Formula, Space group, Case, Functional, Remark, Calculated E_g (direct) [eV], measured
tetragonal BaO2, "I4/mmm, No. 139", "(110) slab, 10.7 Å film", HSE06@PBE, "doubtful: the cell, or its vacuum, may be too small for this result", 3.774, -
InAl2P3, "P3m1, No. 156", "(11-20) slab, 4.0 Å film", HSE06@PBE, -, 2.992, -
ZrO2, "Pca21, No. 29", "(010) slab, 15.3 Å film", LDA, -, 3.239, "bulk ZrO2 (monoclinic, P21/c): smallest direct gap = 5.3 eV (electron energy loss spectroscopy)"
SnSSe, "P3m1, No. 156", "isolated sheet, 3 layers", PBE0@PBE, -, 2.446, -
La2YLuO6, "P3m1, No. 156", -, HSE06@PBE, doubtful, 5.707, -
BaCP2, "R-3m, No. 166", -, GGA-PBEsol, -, 0.639, -
2H-AlP, -, "(10-10) slab, 13.4 Å film", r2SCAN+D3(BJ), -, 2.321, "bulk AlP (F-43m): smallest direct gap = 3.6 eV (298 K, at zone centre)"
Cd2AsCl, P3m1, "(11-20) surface, 9.0 Å film", PBE+D3(BJ), -, 0.788, -
ordered Sn0.5Ge0.25Si0.25, "R3m, No. 160", "(11-20) slab, 8.7 Å film, hydrogen-capped", HSE, -, 1.722, -
rhombohedral Bi2Te3, R-3m, "sheet, 1 layer", HSE, -, 1.695, bulk Bi2Te3 (R-3m): smallest direct gap = 0.18 eV
ordered Mg0.5Cd0.5Cl2, "C2/m, No. 12", -, HSE, -, 5.505, -
ordered Mg0.5Zn0.5O, "P3m1, No. 156", -, PBEsol+D3(BJ), -, 1.882, "Mg0.5Zn0.5O (alloy, P63mc): band gap = 4.5 eV (film)"
ordered Sn0.5Ge0.5Se, "Pmc21, No. 26", "isolated sheet, 3 layers", PBE0@PBE, -, 1.566, -
SbPO4, "P21/m, No. 11", "(010) slab, 14.6 Å film", GGA-PBEsol, -, 3.798, -
3R-MoS2, "R3m, No. 160", "isolated sheet, 3 layers", LDA, -, 1.598, -
4H-ZnS, -, "(11-20) slab, 7.6 Å film", GGA-PBEsol, -, 2.646, "bulk ZnS (4H, P63mc): band gap = 3.85 eV"
Pb4SnTe5, "R-3m, No. 166", "(11-20) slab, 4.5 Å film", r²SCAN, -, 1.327, "Pb0.8Sn0.2Te (alloy, Fm-3m): band gap = 0.21 eV (300 K, p-type, near-surface region, from extrapolation of capacitance curve, electrolyte capacitance-voltage)"
Mo2S3Se, Cm, "sheet, 2 layers", vdW-DF, -, 1.343, -
In2AlP3, "Cc, No. 9", -, HSE06@PBE, -, 2.172, -
Sb2Te3, Pnma, "sheet, 2 layers", PBE+D4, -, 0.654, -
AlGa2PAs2, "Imm2, No. 44", -, GGA-PBE, -, 1.071, -
InGaNAs, "P3m1, No. 156", "(11-20) slab, 5.6 Å film", revPBE, -, 0.703, -
HfSiO4, "I41/amd, No. 141", "(110) slab, 9.3 Å film", HSE, -, 6.107, -
ordered Ge0.4Si0.6, "C2/m, No. 12", -, PBE0@PBE, -, 2.030, -